First-principles data

| compound | space group | system | observed | functional | result |
|---|---|---|---|---|---|
| tetragonal Ag2HgSnS4 | I-42m | - | - | r²SCAN | volume 24.7 Å³ per atom |
| orthorhombic ZrReBe | Pnma | temperature: 1600 | - | PET-MAD | mean linear thermal expansion from 300 K to 1600 K in dynamics under a universal potential 9.1 10⁻⁶/K; largest less least expansion among the cell's axes, from 300 K to 1600 K, in dynamics under a universal potential 6.6 10⁻⁶/K |
| hexagonal LaNi2Al3 | P6/mmm | - | LaNi2Al3 (Cmcm): volume = 17.06 Å³/atom (diffraction) | r²SCAN | volume 16.8 Å³ per atom |
| rhombohedral MgGa2GeO6 | R3 | - | - | r²SCAN | density-of-states mass of the electrons 0.30 mₑ; electron mass in the lightest direction 0.31 mₑ; electron mass in the heaviest direction 0.31 mₑ; electrons' distance to the next band at their edge 3.86 eV; density-of-states mass of the holes 8.00 mₑ; hole mass in the lightest direction 2.56 mₑ |
| orthorhombic LiMgCl3 | Imm2 | - | - | r2SCAN+rVV10 | net moment 0.00 μB per atom |
| orthorhombic CsAuS | Cmcm | - | - | HSE | net moment 0.00 μB per atom |
| rhombohedral SnSb2Te | R3m | - | - | r²SCAN | mean absorption of a small sphere in water from 400 to 700 nm 8.2 μm² per μm³ |
| Zr4NbZn3 | Im-3m | - | - | r²SCAN | net moment 0.00 μB per atom |